Benchmark for Cs3Mo2O7Br (P63/mmc)

### Volume
| source | value | notes |
|---|---|---|
| r2SCAN | 22.88 Å³/atom | calculated |
| measured | 22.49 Å³/atom | 293 K, diffraction |